Computed values

Ba3 Te7 Zr2 in I4/mmm was studied in PBE (remark: without LO-TO splitting), where its highest phonon wavenumber at q = 0 (without LO–TO splitting) equals 185 cm^-1.
Within SevenNet-l3i5 (machine-learned potential), ZnS in P63mc (+1% biaxial strain in the (0001) plane) is found to have an E(ε) − E(0) of 1.730 meV/atom and an average of the two in-plane principal stresses (tension taken as positive) of 1.351 GPa.
cubic perovskite cesium trifluorozincate was studied in SCAN, where its volume equals 15 Å³/atom.
Measurements on Nb2O5 (C2/c) find a volume of 11.91 Å³/atom (diffraction). Within BLYP, zeta-diniobium pentoxide is found to have a volume of 13 Å³/atom.
As measured, unstrained SiO2 (P42/mnm) has an optical gap of 8.75 eV (single crystal, 290 K, optical absorption threshold). Within PBE0@PBE, stishovite (silicon(IV) oxide) in P42/mnm (uniaxially strained by +4.5% along [110]) is found to have a theoretical energy gap of 7.8 eV.
Within PET-MAD-S 1.6 (machine-learned potential), Bi1 Cu1 H4 in R-3m is found to have a volume of 10 Å³/atom.
Within HSE06@PBE, Au1 F5 Li2 in Cmcm is found to have a theoretical energy gap of 3.2 eV.
O6 Pb2 Sn1 Zr1 in P4mm (uniaxially strained by -3.6% along [001]) was studied in PBE, where its conduction-band effective mass equals 0.32 m_e.